DFT results

Compound	Space group	Case	Method	Remark	Result	experiment
orthorhombic ordered PtGe₀.₅Si₀.₅	Pmc2₁	-	DFT-PBE	without LO-TO splitting	ω_max(Γ) 377 1/cm	-
rhombohedral ordered Ta₀.₄Nb₀.₆N	R3̄m	at a pressure of 20 GPa	WC	-	electronic DOS in a window of about ±0.2 eV centered on the Fermi energy 0.422 states/eV per atom	-
Pb2ZrTiO6	Pmm2	-2.25% biaxial strain in the (001) plane	DFT-PBE	doubtful	electron effective mass 0.53 m0	-
MnFe2Pd4Co5	Pmm2	-	SevenNet-l3i5 (machine-learned potential)	-	bulk modulus B_0 179 GPa	-
SnSi2C3	P3m1	-	MACE-MPA-0 (machine-learned potential)	-	lowest q = 0 optical phonon frequency ν_opt (minus sign if imaginary) 119.8 1/cm	-
rhombohedral SrHfO₂F₂	R3m	-	DFT-PBE	-	electron effective mass 1.78 m0	-
wurtzite carborundum	-	biaxial ε_∥ = -1%, (112̄0) plane	GFN1-xTB (tight binding)	-	ΔE vs. the undeformed cell 3.296 meV/atom; avg. in-plane stress (+ = tension) -4.714 GPa	-
monoclinic ordered MoS₀.₂₅Te₁.₇₅	Pm	-	rev-vdW-DF2	-	average volume per atom 24.5 Å3/atom	-
rhombohedral GaAlO₃	R3̄	+1.6% biaxial strain in (0001), no Poisson relaxation	HSE06@PBE	-	computed bandgap energy 5.09 eV	GaAlO3 (alloy, R-3c): band gap = 6.45 eV (film, XPS energy-loss onset)
monoclinic Ta₂Nb₅C₇	C2/m	ordered, space group C2/m, 38% unlike pairs	PW91	doubtful: it includes the strain energy of another functional's geometry	total energy with respect to the C2/m configuration with 33% unlike-atom pairs -0.586 meV/atom	-
CsMgF3	Pm-3m	+2.4% biaxial strain in the (001) plane	HSE06@PBE	-	computed minimum direct band gap 8.898 eV	-
rhombohedral NiPtF₆	R3̄	biaxial ε_∥ = -0.75%, (0001) plane	PET-OMat-S (machine-learned potential)	-	ΔE vs. the undeformed cell 0.193 meV/atom; avg. in-plane stress (+ = tension) -0.335 GPa	-